DFT results

Calculations on cubic ZrIr3B (space group Pm-3m) with DFT (PBE) yield a crystal density of 15.52 g/cm3, a cohesive energy Ec of 7.47 eV atom⁻¹ and an electronic density of states at the Fermi level N(EF) of 0.08 per eV per atom.
With DFT (r2SCAN), we obtain for cubic GdCoAl3 (space group Pm-3m) a bulk modulus B of 93 GPa.
Calculations on Cs2LiPO4 (space group Cmc21) with DFT (r2SCAN) yield a calculated electronic band gap of 5.38 eV.
With DFT (PBE), we obtain for cubic Zr3Bi (space group Pm-3m) a magnetic moment per atom of 0.00 μB/atom.
With HSEsol, we obtain for monoclinic dialuminum triselenide (space group Cc) a calculated electronic band gap of 3.10 eV. As measured, Al2Se3 (α) has a band gap of 3.1 eV.
Calculations on cubic cesium hexaiodostannate(IV) (space group Fm-3m) with r2SCAN+rVV10 yield a V/N of 43.5 Å3/atom. When Cs2SnI6 (Fm-3m) is measured, the volume is 43.67 Å³/atom (293 K, diffraction).
Calculations on PuTc2O7 (space group Cmc21) with DFT (r2SCAN) (remark: the magnetic order is undecided) yield a max. atomic moment of 3.79 μ_B, a volume magnetization μ0M of 0.37 T, a Fermi-level spin polarization magnitude of 82 % and a magnetic energy difference ΔE = E_other − EFM (lowest-energy other order) of 0.0 meV per magnetic atom.
With DFT (r2SCAN), we obtain for orthorhombic lutetium oxide fluoride (space group Imma) a crystal density of 7.06 g/cm3 and a cohesive energy Ec of 6.61 eV atom⁻¹.
Calculations on calcium ferrite (CaFe2O4) with r2SCAN+U yield a bulk modulus B of 179 GPa. In the lab, it shows a bulk modulus of 159 GPa (single crystal, single-crystal X-ray diffraction under pressure).
With DFT (r2SCAN), we obtain for orthorhombic Mn3Co2ZnSb3 (space group Imm2) a formation energy of -0.12 eV atom⁻¹.
With r2SCAN+rVV10, we obtain for tetragonal KCaBi (space group P4/nmm) a V/N of 40.0 Å3/atom.
With B3LYP, we obtain for orthorhombic Cs2PtAs2 (space group Cmcm) a V/N of 37.7 Å3/atom.
With DFT (r2SCAN), we obtain for monoclinic TlYI4 (space group C2/c) a formation energy of -1.34 eV atom⁻¹.
With r2SCAN+D3, we obtain for trigonal Gd6Te2S7 (space group P-31m) a formation energy of -2.18 eV atom⁻¹.
With r2SCAN+U, we obtain for orthorhombic iron(III) phosphate (space group C2221) a magnetic moment per atom of 0.00 μB/atom.
Calculations on trigonal CeInGaH (space group P3m1) with DFT (r2SCAN) yield a shear elastic modulus of 47.3 GPa and an E-modulus of 113 GPa.